DFT results

| Crystal | Symmetry | Case | Functional | Remark | Result | expt. |
|---|---|---|---|---|---|---|
| double perovskite Ba₂YReO₆ | - | - | r²SCAN | - | volume 14.7 Å³ per atom | Ba2YReO6 (P21/c): volume 14.68 Å³/atom (diffraction) |
| Ti₃AlN | No. 221 | Heᵢ | r²SCAN | - | binding energy of one added He atom -3.28 eV; volume that one added He atom takes up 5.2 Å³; change of the cell's net moment with one He atom added 2.22 μB | - |
| LiSr₂CuGa₂Te₂O₁₂ | No. 2 | - | r2SCAN+U | - | magnetic moment 0.00 μB per atom | - |
| HfTiO4 | Pca21 | - | r²SCAN | - | bulk modulus 156 GPa | HfTiO4 (columbite-type (alpha-PbO2), disordered cations, Pbcn): bulk modulus 147 GPa (ceramic, 300 K, high-pressure x-ray diffraction) |
| Gd₂Cr₃O₁₂ | No. 70 | - | r²SCAN | the magnetic order is undecided | magnetic moment 0.00 μB per atom | - |
| Cd₁₁Zn₄AlPTe₁₅ | No. 8 | - | HSEsol | - | density 5.72 g/cm³; energy above competing phases 44 meV/atom | - |
| ZrTc₄Ge₂ | No. 136 | - | GGA-PBEsol | - | density 9.59 g/cm³; energy above competing phases 35 meV/atom; states at Fermi level 0.57 per eV per atom | - |
| Sr2BiInO6 | P21/c | - | HSE06 | - | calculated band gap 2.20 eV | - |
| CaPd₆Ag | No. 194 | - | r²SCAN | - | shear modulus 33 GPa; Young's modulus 90 GPa | - |
| VO2 | P21/c | - | HSE06 | - | formation energy -2.59 eV per atom | formation enthalpy -717.6 kJ/mol (alpha, monoclinic, 298 K) |
| TlPO₂F₂ | No. 63 | - | r2SCAN+rVV10 | - | volume 16.2 Å³ per atom | - |
| Na₂TlVO₄ | No. 121 | - | the study of doping limits (r2SCAN, against HSE06's band edges) | - | n-type doping limit below the conduction-band bottom 1.55 eV | - |
| CeNiGa | P-62m | - | r²SCAN | - | volume 17.9 Å³ per atom | - |
| Ti₂₉N₃₅(0 0 1) surface | No. 87 | - | r²SCAN | - | work function 3.85 eV | - |
| Co2NS4 | Pca21 | (010) surface | r2SCAN+rVV10 | - | work function 4.86 eV | - |
| NdAlO3 | R-3c | element: O, temperature: 1200, vacancies: 2 | PET-OMat corrected by r2SCAN+U, by classical dynamics | from simulated cells that differ widely | log10 of O's tracer diffusion coefficient (or its upper limit) at 1200 K with 2% of its sites empty, in dynamics under a potential corrected by DFT -7.03 cm²/s; log ionic conductivity of O (or its upper limit) at 1200 K with 2% of its sites empty -1.60 log₁₀ of S/cm; activation energy of O's diffusion with 2% of its sites empty, in dynamics under a potential corrected by DFT 0.61 eV | - |
| CuAl3O6 | R-3 | - | r2SCAN+U | - | shear modulus 145 GPa; Young's modulus 362 GPa | - |
| ordered Ga₀.₂₅Al₀.₇₅As(1 1 0) surface | No. 215 | - | r²SCAN | - | surface energy 0.82 J/m² | - |
| SrLaInSeS₃ | No. 62 | - | r2SCAN+rVV10 | - | density 4.93 g/cm³; energy above competing phases 17 meV/atom; cohesive energy 4.84 eV/atom | - |
| WMoGaB₂ | No. 59 | - | r²SCAN | - | volume 11.1 Å³ per atom | - |
| RbInO₂ | No. 33 | - | r²SCAN | - | bulk modulus 43 GPa | - |
| CoGa₃(0 1 0) surface | No. 65 | - | RPBE | - | adsorption energy of C by RPBE 3.65 eV; adsorption energy of CH3 by RPBE 0.42 eV; adsorption energy of C less that of CH3 by RPBE 3.23 eV | - |
| Sr₇PbCu₁₆O₂₄ | No. 47 | - | HSE06, on the structure from r2SCAN+U | - | electronic permittivity 4.75 | - |
| TaV₄W₁₇PbAs | No. 107 | - | r²SCAN | - | magnetic moment 0.00 μB per atom | - |
| SrW₂O₆ | No. 12 | - | r2SCAN+U | - | shear modulus 40 GPa; Young's modulus 105 GPa | - |
| NiTeO₃ | No. 173 | V_O⁰ | r2SCAN+U | - | change of the net moment by a vacancy 0.00 μB | - |
| Ir₅ZnAl₃Si | No. 12 | - | r²SCAN | - | magnetic moment 0.00 μB per atom | - |
| chalcopyrite CuAlTe₂ | - | - | HSE06 with spin-orbit coupling | - | calculated band gap 2.05 eV | band gap 2.06 eV |
| YAlI₆ | No. 43 | - | HSE06 | - | calculated least direct gap 3.04 eV; calculated band gap with spin-orbit coupling 2.58 eV | - |
| Sc7ZrNiCuGe6 | P-1 | (010) surface | RPBE | - | adsorption energy of whole N2 in RPBE -0.94 eV | - |
| HfSnS₃ | No. 62 | - | HSE06 | - | calculated least direct gap 1.83 eV | - |
| Li₂Mo₃Se₄(011̄2) surface | No. 148 | - | r²SCAN | may be polar | surface energy 0.58 J/m² | - |